Within PBE, Cd2HgSTe2 (space group P3m1) is found to have a volume of 33 Å³ per atom.
intermetallic Fe3CoPdNi (space group Amm2) was studied in PBEsol, where its net magnetic moment equals 1.7 μB per atom.
InGaO3 (indium gallium oxide) (space group R-3) (+1.6% axial strain along [0001] at fixed cross-section) was studied in HSE06+D3(BJ), where its calculated band gap equals 3.3 eV. When unstrained InGaO3 (β-Ga2O3 type, C2/m) is measured, the band gap is 3.3 eV (approximate).
Within r2SCAN, TaLiS2 (space group P63/mmc) is found to have a volume of 19 Å³ per atom.
Ba2HgB2O6 (space group R-3m) (at 12 GPa) was studied in SevenNet-l3i5+D3(BJ) (machine-learned potential), where its volume equals 13 Å³ per atom.
Within PBE, Sr2TiSnO6 (strontium titanium tin oxide) (space group I4/m) (at the lattice parameters of Sr2ZrSnO6) is found to have a calculated smallest direct gap of 2.312 eV.
InGa5N6 (indium gallium nitride) (space group R3) ((11-20)-plane biaxial strain: +1.6%) was studied in PET-OMat-S (machine-learned potential), where its volume equals 13 Å³ per atom.
Ta2W3C2N3 (space group Pm) was studied in SevenNet-l3i5 (machine-learned potential), where its bulk modulus equals 352 GPa.
SnCO4 (space group C2) was studied in MACE-MPA-0+D3(BJ) (machine-learned potential), where its volume equals 17 Å³ per atom.
Within vdW-DF2, Ti4CrN5 (titanium chromium nitride) (space group Immm) is found to have a volume of 10 Å³ per atom.
A freestanding sheet of Sb2SeTe2 was studied in SCAN (remark: doubtful), where its ionization potential equals 5.7 eV.
Within GFN1-xTB (tight binding), Ti4C3N (space group Pm-3m) (uniaxial strain ε = +1.5% along [001]) is found to have a lowest optical phonon at the zone centre (negative if imaginary) of 211.8 cm⁻¹.
Lu3GaN4 (lutetium gallium nitride) (space group Pm-3m) was studied in PBEsol, where its density equals 10.92 g/cm³, its mean distance to the nearest neighbour equals 2.313 Å, its lattice constant a equals 4.625 Å and its mean distance from the Lu site to its 6 nearest neighbours equals 2.313 Å.
Within revTPSS, Co6TaGeSi (space group P-6) (spins ferromagnetic) is found to have a net magnetic moment of 0.4 μB per atom.
InAlB2N4 (space group Pm) ((010)-plane biaxial strain: +3%) was studied in PBE (remark: doubtful), where its hole mass (harmonic mean over directions) equals 0.312 m_e.
TiGe (titanium germanide) (space group P6_3/mmc) was studied in r2SCAN, where its bulk modulus equals 88 GPa.
HfWTi2O8 (hafnium tungsten titanium oxide) (space group C222) ((001)-plane biaxial strain: +2%) was studied in PBEsol, where its volume equals 13 Å³ per atom.
Within r2SCAN, bcc iron is found to have a density of states within about 0.2 eV of the Fermi level of 0.751 states/eV per atom, a mean Fermi velocity of 4.447 10⁵ m/s, a spin polarisation near the Fermi level of -67.63 %, a shear modulus (Hill average) of 65.10 GPa, a Young's modulus (Hill average) of 174.8 GPa and an elastic constant C11 of 230.2 GPa. In the lab, it shows a shear modulus of 81.6 GPa (bcc), a Young's modulus of 200 GPa (α) and a C11 of 237 GPa (α, single crystal).
PbSi5Ge6 (space group C2) was studied in PET-OMAD-S (machine-learned potential) (remark: without LO-TO splitting), where its highest zone-center phonon frequency equals 391 cm⁻¹.
3R beta-indium(III) selenide was studied in LDA, where its volume equals 24 Å³ per atom. Measurements on it find a volume of 27.85 Å³/atom (diffraction).
Within PBEsol, Ga3AlN2Sb2 (space group Pmm2) is found to have a formation energy of -0.1 eV per atom.
W2SeTe3 (space group P-6m2) (P3m1 order with 15% unlike pairs) was studied in PET-OMat-S+D3(BJ) (machine-learned potential), where its shear modulus (Hill average) equals 34.10 GPa, its Young's modulus (Hill average) equals 83.33 GPa, its highest zone-centre vibration of the computed cell equals 285.4 cm⁻¹, its energy relative to the P3m1 order with 20% unlike pairs equals 0.358 meV/atom and its Poisson's ratio (Hill average) equals 0.222.
NaIO2Br2 (space group Cmcm) was studied in SevenNet-0 (machine-learned potential) (remark: doubtful: it relaxed to a cell whose proportions differ from the given one's by over 8%), where its shear modulus (Hill average) equals 5.10 GPa, its Young's modulus (Hill average) equals 13.45 GPa, its Poisson's ratio (Hill average) equals 0.319, its longitudinal speed of sound in a polycrystal equals 2.362 km/s, its transverse speed of sound in a polycrystal equals 1.219 km/s and its elastic Debye temperature equals 134.5 K.
Within PBEsol, Ca2MoFeSi2 (calcium molybdenum iron silicide) (space group P-4m2) is found to have a net magnetic moment of 0.4 μB per atom.
HfNbCN (space group P3m1) was studied in PET-OMAD-S (machine-learned potential), where its lowest optical phonon at the zone centre (negative if imaginary) equals 133.3 cm⁻¹.
ordered AlP0.6As0.4 (space group R3m) was studied in LDA, where its hole mass (harmonic mean over directions) equals 0.332 m_e.
HfZrSi2O8 (space group C222) (uniaxial strain ε = -1% along [100]) was studied in PET-OMAD-S (machine-learned potential), where its volume equals 11 Å³ per atom.
Within PET-OMat-S (machine-learned potential), ordered InP0.5As0.5 (space group R3m) is found to have an elastic constant C44 of 25.22 GPa, a Poisson's ratio (Hill average) of 0.271, a Vickers hardness (empirical estimate) of 4.300 GPa, a longitudinal speed of sound in a polycrystal of 4.272 km/s, a transverse speed of sound in a polycrystal of 2.394 km/s and an elastic Debye temperature of 261.1 K.
Within HSE06, ordered W0.5Mo0.5Si2 (space group P2) is found to have a calculated smallest direct gap of 1.005 eV.
Within spline MEAM (force field), silicon (space group Ia-3) is found to have a volume of 17 Å³ per atom. When it is measured, the volume is 18.26 Å³/atom (diffraction).
BaHfSi3O9 (space group P-6c2) ((0001)-plane biaxial strain: +1.6%) was studied in PET-MAD-S 1.6 (machine-learned potential), where its energy relative to the unstrained cell equals 3.747 meV/atom and its mean in-plane stress, positive in tension equals 2.622 GPa.
Within LDA, CuPt-ordered InAs0.5Sb0.5 (space group R3m) ((11-20)-plane biaxial strain: -0.8%) (remark: doubtful) is found to have a density of states within about 0.2 eV of the Fermi level of 0.028 states/eV per atom.